Calculated properties

With r2SCAN+rVV10, we obtain for 1T-ZrS2 (space group P-3m1) a calculated bandgap energy of 1.16 eV. In the lab, ZrS2 (P-3m1) shows a band gap of 1.82 eV.
Calculations on TaMnFe4 (space group F-43m) with r2SCAN yield a cell volume per atom of 13.0 Å³/atom.
Calculations on full-Heusler Fe2TiSn with PBE yield a cell volume per atom of 13.8 Å³/atom. When it is measured, the volume is 14.01 Å³/atom (diffraction).
With a learned potential, Reuss's bound at 300 K, on a structure that the potential relaxed and DFT didn't, we obtain for Cs2NaCeF6 elpasolite a MLIP-predicted bulk modulus (Reuss average) at room temperature of 31.6 GPa.
With r2SCAN, we obtain for Zr2Cu3Be14 (space group R32) a ρ of 4.34 g/cm3, an energy relative to competing phases of 15 meV/atom, a cohesive energy per atom of 4.24 eV/atom and a Fermi-level density of states of 0.28 per eV per atom.
Calculations on CuMgVO4 (space group Cmcm) with r2SCAN yield a magnetic moment of 0.00 Bohr magnetons per atom.
Calculations on Fe3AlO6 (space group P-31c) with r2SCAN+U yield an enthalpy of formation of -2.08 eV/atom.
Calculations on CaCdB2O5 (space group P2_1/c) with r2SCANh yield a calculated smallest direct band-gap energy E_g,dir of 4.74 eV, a ρ of 3.97 g/cm3 and an energy relative to competing phases of 8 meV/atom.
Calculations on MnAl2O5 (space group C2/c) with r2SCAN+U yield an enthalpy of formation of -2.80 eV/atom.
Calculations on Be2PdS3 (space group P4_2/mmc) (compare: mixture) with PBEsol against the same mixture yield a PBEsol decomposition energy ΔE_decomp (compound minus competing-phase mixture) of 28 meV/atom.
With r2SCAN, we obtain for LiMgAlF6 (space group P4_2nm) a magnetic moment of 0.00 Bohr magnetons per atom.
With an optimally tuned hybrid (PBE-based, with a spin-orbit correction), we obtain for BaPb3F8 (space group Pm) a calculated band gap indirectness (E_dir − E_g) from the optimally tuned hybrid of 0.21 eV.
Calculations on Ti2TeCl4 (space group C2/c) with r2SCAN+U+rVV10 yield a ρ of 3.29 g/cm3 and an energy relative to competing phases of 89 meV/atom.
Calculations on KTl2CrCl6 (space group R-3) with r2SCAN yield a maximum on-site magnetic moment of 2.70 μ_B, a saturation magnetisation μ_0M_s of 0.12 T and a min(E_non-FM) − E_FM of 0.0 meV per magnetic atom.
Calculations on Bi2Sn2Sb2Te2Se3 (space group R-3m) with PBE yield a magnetic moment of 0.00 Bohr magnetons per atom.
Calculations on Pb2MgF6 (space group P-3) with r2SCAN yield a ρ of 7.59 g/cm3, an energy relative to competing phases of 38 meV/atom and a cohesive energy per atom of 4.35 eV/atom.